Simulation summary

When orthorhombic iodic acid in P212121 is calculated with r2SCAN+D4, the calculated smallest valence-to-conduction band separation at the same k-point is 3.72 eV.

We ran HSEsol on LiNbI2Br4 in P1 and found that its calculated smallest valence-to-conduction band separation at the same k-point is 1.73 eV and its density is 4.34 g/cm^3.

We ran GGA-PBE on tetragonal LiSiBO4 in I-4 and found that its calculated smallest valence-to-conduction band separation at the same k-point is 6.82 eV.

When orthorhombic Lu3GeO5N in Cmc21 is calculated with GGA-PBE, the calculated smallest valence-to-conduction band separation at the same k-point is 2.58 eV.

When Rb3VF5 in P4/mmm is calculated with r2SCAN+U, the calculated smallest valence-to-conduction band separation at the same k-point is 2.16 eV.

We ran HSE on K3P7 in R3c and found that its calculated smallest valence-to-conduction band separation at the same k-point is 3.08 eV, its density is 1.85 g/cm^3 and its signed distance to the hull of all other phases (positive above) is 5 meV per atom.

We ran HSE on Sc2Hf5O13 in P1 and found that its calculated smallest valence-to-conduction band separation at the same k-point is 6.16 eV.

When monoclinic BaGeS3 in P21/c is calculated with HSE, the calculated smallest valence-to-conduction band separation at the same k-point is 2.62 eV.

We ran r²SCAN on orthorhombic CuY2O4 in Cmce and found that its calculated smallest valence-to-conduction band separation at the same k-point is 1.25 eV.

As measured, TaInSr2O6 (P21/c) has a band gap of 3.84 eV (powder, diffuse reflectance). We ran GGA-PBE on double perovskite TaInSr2O6 and found that its calculated smallest valence-to-conduction band separation at the same k-point is 4.08 eV.

Experiment gives Cu2SiSe3 (β, monoclinic, Cc) a density of 5.237 g/cm³ (X-ray density). We ran HSEsol on Cu2SiSe3 in Cmc21 and found that its calculated smallest valence-to-conduction band separation at the same k-point is 1.86 eV, its density is 5.34 g/cm^3 and its signed distance to the hull of all other phases (positive above) is -20 meV per atom.

When orthorhombic SnPbSe2 in Pmn21 is calculated with r2SCANh, the calculated smallest valence-to-conduction band separation at the same k-point is 1.69 eV and the density is 6.90 g/cm^3.

We ran r2SCAN+U on cubic WGdRa2O6 in Fm-3m and found that its calculated smallest valence-to-conduction band separation at the same k-point is 1.26 eV.

We ran r²SCAN on Pm4Bi2O9 in C2/m (remark: 4f levels left out) and found that its calculated smallest valence-to-conduction band separation at the same k-point is 3.25 eV.

When tetragonal Al2GaInSb4 in I-4 is calculated with HSE, the calculated smallest valence-to-conduction band separation at the same k-point is 1.27 eV.

We ran r2SCAN+rVV10 on BaSe2 in C2/c and found that its calculated smallest valence-to-conduction band separation at the same k-point is 1.11 eV.